Simulation summary

polar orthorhombic hafnium oxide in Pca2_1
functional: PBE
mass density: 10.35 g/cc
a-axis lattice constant: 5.268 Å
length of lattice vector b: 5.048 Å
c-axis length: 5.079 Å
average distance from the Hf site to its 7 nearest neighbors: 2.156 Å
experiment: HfO2 (phase not stated): density 10 g/cm³

trigonal Te in P3121
functional: PET-MAD-S 1.6+D3(BJ) (machine-learned potential)
V/N: 34.9 Å3/atom
experiment: volume 33.94 Å³/atom (diffraction)

scandium(III) selenide (Sc2Se3) in Pnma
functional: r²SCAN
maximum first-shell Sc–neighbour separation r_max: 2.856 Å

YAl3O6 in R3
functional: PBE
remark: doubtful
orientationally averaged effective hole mass (harmonic average): 1.067 m_0

NiCu6Al in R-3m, on the lattice of PtCu6Al
functional: LDA
density of states N(E) averaged over approximately EF ± 0.2 eV: 0.421 states/eV per atom

barium titanate (BaTiO3) in C222_1, +1.5% uniaxial deformation along [001]
functional: WC
orientationally averaged effective hole mass (harmonic average): 1.802 m_0

Ba3ReH7 in P6_3/mmc
functional: PBE0@PBE
computed Eg^dir: 2.218 eV

Li2TaNbO6 in R-3, (0001) in-plane biaxial strain of -4.5%, no out-of-plane cell relaxation
functional: HSE06@PBE
computed Eg^dir: 5.201 eV